With PBE+U, we obtain for KMnTiO₄ [Pmc2₁, no. 26] an E_form of -2.62 eV atom⁻¹.
With PET-OMat-S (machine-learned potential), we obtain for TiW₂MoS₈ [P3m1, no. 156] (remark: doubtful: it includes the strain energy of another functional's geometry) an E_form of -0.89 eV atom⁻¹.
Calculations on W₂Mo₂BP [P2₁, no. 4] with PET-MAD-S 1.6 (machine-learned potential) yield an E_form of -0.11 eV atom⁻¹.
Experimentally, ZrMn2 (P63/mmc) has a formation enthalpy of -66.6 kJ/mol (high-temperature drop calorimetry). With GGA-PBE, we obtain for C14 ZrMn2 [P63/mmc] (remark: doubtful: it includes the strain energy of another functional's geometry) an E_form of -0.13 eV atom⁻¹.
Calculations on NaMnTaO₄ [P4₁22, no. 91] with PBE+U yield an E_form of -2.74 eV atom⁻¹.
Calculations on RbAgF3 [Pm-3m] (started as Pm-3m) with LDA yield an E_form of -2.03 eV atom⁻¹.
Calculations on Sc₂AlN₃ [C2/m, no. 12] with PET-OMat-S (machine-learned potential) yield an E_form of -1.66 eV atom⁻¹.
With GGA-PBEsol, we obtain for BaCdF4 [R-3m] an E_form of -2.96 eV atom⁻¹.
Calculations on Ti3Ta2Ru4Cu [P4mm] with MACE-MPA-0 (machine-learned potential) yield an E_form of -0.47 eV atom⁻¹.
Calculations on Hg₅STe₄ [I4/mmm, no. 139] with GGA-PBE yield an E_form of 0.01 eV atom⁻¹.
Calculations on WMoSe₂Te₂ [P6̄m2, no. 187] with LDA yield an E_form of -0.40 eV atom⁻¹.
With GGA-PBEsol, we obtain for half-Heusler TmNiBi an E_form of -0.56 eV atom⁻¹.
With GGA-PBEsol, we obtain for GeSnO₄ [P4̄2₁m, no. 113] an E_form of -1.75 eV atom⁻¹.
Calculations on CoCu [P3̄m1, no. 164] with GGA-PBEsol (remark: doubtful: it includes the strain energy of another functional's geometry) yield an E_form of 0.08 eV atom⁻¹.
Calculations on Al₂AsSb [P3m1, no. 156] with PET-OMat-S (machine-learned potential) yield an E_form of -0.27 eV atom⁻¹.
Calculations on LiAlCo₄Se₈ [F4̄3m, no. 216] with GGA-PBEsol yield an E_form of -0.49 eV atom⁻¹.